Computed values

VRu2B (P21/m) / r²SCAN / volume per atom: 11.5 Å³ per atom
ZnTi2Te4 (Cm) / r²SCAN / volume per atom: 27.4 Å³ per atom
NaNiO2 (C2/c) / r2SCAN+U / volume per atom: 9.8 Å³ per atom; vs lab value: NaNiO2 (C2/m): volume 9.98 Å³/atom (diffraction)
Hg2Zn3Te5 (P-6m2) / r2SCAN+rVV10 / volume per atom: 31.0 Å³ per atom
MoMn3C (P4/mmm) / r²SCAN / volume per atom: 13.1 Å³ per atom
Ti3Si (Pm-3n) / r²SCAN / volume per atom: 15.6 Å³ per atom
Ga2Ge7 (P-3m1) / r²SCAN / volume per atom: 22.1 Å³ per atom
AlZrF7 (P21/c), nonmagnetic calculation / r2SCAN+U+rVV10 / volume per atom: 11.4 Å³ per atom
FeNbTe2 (Pmna) / r²SCAN / volume per atom: 24.7 Å³ per atom; vs lab value: volume 22.38 Å³/atom (diffraction)
SrCeBiAuO6 (Pm) / r²SCAN / volume per atom: 14.9 Å³ per atom
Mo3N4 (Pbcn) / r2SCAN+rVV10 / volume per atom: 10.8 Å³ per atom
spinel CdGa2O4 (Fd-3m) / r2SCANh / volume per atom: 11.3 Å³ per atom
Na4CaCd3Zr2O10 (C2/m) / HSE / volume per atom: 12.8 Å³ per atom
CuWO3 (P-62m) / r²SCAN / volume per atom: 12.3 Å³ per atom
Mn3Ni2Be20Al5 (Cmc21) / r²SCAN / volume per atom: 9.2 Å³ per atom
Co2Hf2NbN5 (P1) / r²SCAN / volume per atom: 10.9 Å³ per atom
Mg2ZrO4 (P2/c) / r²SCAN / volume per atom: 11.8 Å³ per atom
Y2Ti2Si3 (P21/c) / r²SCAN / volume per atom: 19.2 Å³ per atom
BaVSe4 (P-1) / r²SCAN / volume per atom: 31.7 Å³ per atom
Fe2Si (P-3m1) / r²SCAN / volume per atom: 10.6 Å³ per atom
HfMnSn2 (C2/m) / r²SCAN / volume per atom: 22.3 Å³ per atom
Cs2TlInS4 (I-4) / HSE / volume per atom: 33.5 Å³ per atom
monoclinic As2Se3 (P21/c) / r2SCAN+D4 / volume per atom: 26.6 Å³ per atom; vs lab value: volume 25.93 Å³/atom (diffraction)
Hf25Te52 (R-3) / rev-vdW-DF2 / volume per atom: 30.7 Å³ per atom